Computed values

FeAg2CuO4 (P2/m) by PET-OMat-S (machine-learned potential) (remark: doubtful: it relaxed to a cell whose proportions differ from the given one's by over 8%) -> lowest zone-center optical phonon frequency (negative if imaginary) 81.61 cm^-1
Al3 As4 In2 P1 (I-4m2, No. 119) by PBEsol -> average electron effective mass 0.08 m0
Au4 Cs6 K1 P4 Rb1 (Cm, No. 8) by HSE06 (remark: doubtful: it includes the strain energy of another functional's geometry) -> ΔEf -0.47 eV atom⁻¹
S5 Se2 Te1 Zr4 (Cm, No. 8) by rVV10 -> calculated VBM–CBM gap 0.36 eV
Al1 Cs1 Se2 (C2/c, No. 15) by RS-DDH -> calculated VBM–CBM gap 4.49 eV
CrCo2Te4 (C2/m), on the lattice of CrRh2Te4 by v2-sregTM -> total magnetic moment per atom 0.60 Bohr magnetons per atom
MgCd2Zn3Te6 (Cm), -1.5% biaxial strain in the (010) plane by GW (G0W0 from r2SCAN) -> calculated VBM–CBM gap 2.08 eV
In2 O4 Yb1 (C2/m, No. 12), [0001], [1-100] shear strain component = +3% by HSE06 (remark: 4f levels left out) -> calculated Eg (direct) 1.935 eV
NaSc2AsO6 (R3) by PBEsol (remark: doubtful) -> mh* (harmonic average over directions) 7.808 m0
Cu2 Rh1 Ti1 (I4/mmm, No. 139), uniaxial strain ∥ [100]: -1.5% by r2SCAN -> average DOS within approximately ±0.2 eV of the Fermi level 0.399 states/eV per atom, mean magnitude of the group velocity on the Fermi surface 3.939 10⁵ m/s, energy relative to the unstrained structure 1.059 meV/atom, longitudinal stress in uniaxial tension (+) or compression (−) -1.673 GPa
SrB6 (Pm-3m) by r2SCAN+D3(BJ) -> volume 10.4 Å³/atom
Ge1 Ti1 (P63/mmc, No. 194) by r2SCAN -> average DOS within approximately ±0.2 eV of the Fermi level 0.275 states/eV per atom, mean magnitude of the group velocity on the Fermi surface 3.368 10⁵ m/s
Al1 As1 Cs1 H1 (P3m1, No. 156), +1.6% (0001) biaxial strain by PET-OMat-S+D3(BJ) (machine-learned potential) -> energy relative to the unstrained structure 3.045 meV/atom, average in-plane stress (σxx + σyy)/2 (tensile > 0) 1.200 GPa
Zr2VS2Se4 (P3m1) by r2SCAN+SOC -> average DOS within approximately ±0.2 eV of the Fermi level 0.255 states/eV per atom, largest on-site spin moment 1.468 μB, largest magnitude of the atomic orbital moment μL 0.040 μB
Al1 O6 Pb2 Ta1 (Fm-3m, No. 225) by MACE-MPA-0 (machine-learned potential) -> lowest zone-center optical phonon frequency (negative if imaginary) 20.41 cm^-1
Ni1 V8 (I4/mmm, No. 139) by r2SCAN+rVV10 -> ΔEf -0.07 eV atom⁻¹
AgAlSnO4 (I-4) by PBEsol -> volume 15.6 Å³/atom
γ-CuI (F-43m) by GFN1-xTB (tight binding) -> Hill-averaged shear modulus GH 16.99 GPa, polycrystalline Young's modulus (Hill) 46.06 GPa, C11 66.54 GPa, C12 46.50 GPa, C44 24.20 GPa; vs experimental value: C11 45.1 GPa (sphalerite), C12 30.7 GPa (sphalerite), C44 18.2 GPa (sphalerite)
La1 O1 S1 (Cmce, No. 64), -3.6% (010) biaxial strain by PBE0@PBE -> calculated Eg (direct) 4.069 eV
α-PbO2-type SnO2 (Pbcn), +1.2% uniaxial strain along [001] by LAK -> calculated VBM–CBM gap 2.33 eV; vs experimental value: SnO2 (Pbcn): band gap 3.74 eV (film, optical transmission)
FeZnPb2O6 (R3) by PET-OMat-S (machine-learned potential) -> bulk modulus K 122 GPa
In1 S3 Sb3 Te3 (Pm, No. 6), cell parameters taken from BiSb3S3Te3 by r2SCAN0 -> calculated VBM–CBM gap 1.19 eV
Mo4 Se8 Te2 Ti1 (P3m1, No. 156), cell parameters taken from Hf4TiSe8Te2 by vdW-DF-C09 -> calculated VBM–CBM gap 0.00 eV
C5H5ClIN (P21/m, No. 11), uniaxial strain ∥ [001]: -1.5% by r2SCAN+D4 -> volume 14.1 Å³/atom; vs experimental value: unstrained C5H5ClIN (P21/m): volume 14.63 Å³/atom (295 K, diffraction)